Simulation summary

Compound  Symmetry  Case  Functional  Remark  Work function φ [eV]  experimental value
MoRu intermetallic  P-6m2, No. 187  (11-20) surface plane, 6.8 Å thick layer  DFT-PBEsol  -  4.23  -
CuSnO2 (copper tin oxide)  P4mm, No. 99  two-dimensional crystal, thickness of 3 layers  r2SCAN+D3(BJ)  doubtful  5.19  -
(001)-oriented FeB-type TiSi surface  Pnma, No. 62  7.4 Å thick layer  DFT-r2SCAN  -  4.11  -
(111)-oriented fluorite-type PtIn2 surface  -  11.0 Å thick layer  DFT-PBE  -  3.95  -
SrSi2  -  (11-20) film, about 10 Å thick, with La for the outermost Sr  DFT-PBEsol  -  3.87  -
(101)-oriented tetragonal Pt2Si surface  -  9.8 Å thick layer  DFT-r2SCAN  -  4.95  Pt2Si (I4/mmm): work function 5.17 eV (photoemission in ultrahigh vacuum)
Ca2CuO2Br2  I4/mmm  sheet, 1 layer  PBE+D3(BJ)  -  5.46  -
(001)-oriented MnP-type PdGe surface  -  9.5 Å thick layer  DFT-PBE  -  4.52  -
(11-20)-oriented CoNiGe2Si2 surface  R3m, No. 160  5.8 Å thick layer  DFT-r2SCAN  -  4.85  -
In2BiTe3 (indium bismuth telluride)  P-3m1, No. 164  (10-10) surface plane, 3.8 Å thick layer  DFT-PBEsol  -  4.51  -
HfZrNiP (hafnium zirconium nickel phosphide)  P21/m, No. 11  (010) surface plane, 7.2 Å thick layer  DFT-PBE  -  3.64  -
1T'-MoTe2  -  two-dimensional crystal, 1L  PBE+D3(BJ)  -  4.43  MoTe2 (1T' (monoclinic), P21/m): work function 4.5 eV (film, UPS)
SrAgAs (strontium silver arsenide)  P63/mmc, No. 194  (11-20) surface plane, 6.7 Å thick layer  revPBE+D3(BJ)  -  3.91  -
TiTaNbC3 (titanium tantalum niobium carbide)  I4mm, No. 107  (110) surface plane, 6.7 Å thick layer  DFT-PBEsol  -  3.67  -
(100)-oriented orthorhombic YTiO3 surface  -  11.4 Å thick layer  DFT-PBE  -  3.16  -
(100)-oriented C54 TiGe2 surface  -  5.0 Å thick layer  DFT-PBE  -  3.94  -